Simulation summary

LiLaRu2O6 [Imm2] | PBEsol (remark: doubtful) | average volume per atom: 11.1 Å^3/atom
normal spinel Mg2TiO4 [Fd-3m] | r²SCAN | average volume per atom: 10.5 Å^3/atom
TaW3S8 [Pmm2, orthorhombic], -3% (010) biaxial strain | r2SCAN+D3(BJ) | average volume per atom: 17.3 Å^3/atom
ordered W0.5Mo0.5N [P3m1, trigonal], uniaxial [11-20] strain of +2.4% | PBE | average volume per atom: 10.3 Å^3/atom
GaInO3 [R32], +0.75% uniaxial strain along [0001] | MACE-MPA-0+D3(BJ) (machine-learned potential) | average volume per atom: 11.4 Å^3/atom [measured: unstrained GaInO3 (P63/mmc): volume 11.42 Å³/atom (diffraction)]
Sc2Ge2Te5 [P-3m1, trigonal], ordered, space group P-3m1, 14% unlike pairs | LDA | average volume per atom: 27.0 Å^3/atom
PtIrSi [F-43m, cubic] | PBEsol | average volume per atom: 14.8 Å^3/atom
ordered CaZrSe1.5Te1.5 [Amm2, orthorhombic] | rev-vdW-DF2 | average volume per atom: 30.9 Å^3/atom